Calculated properties

nickel oxide in P3m1, #156; DFT (PBEsol); volume: 10.7 Å³/atom; vs experiment: NiO (Fm-3m): volume 9.11 Å³/atom (diffraction)
Ru2CrY2 in Immm, #71; DFT (r2SCAN); volume: 19.3 Å³/atom
Ir6FeHf in Fm-3m, #225; DFT (r2SCAN) (remark: not the ground state); volume: 14.7 Å³/atom
NiAl4 in I4/m; HSE12s; volume: 14.4 Å³/atom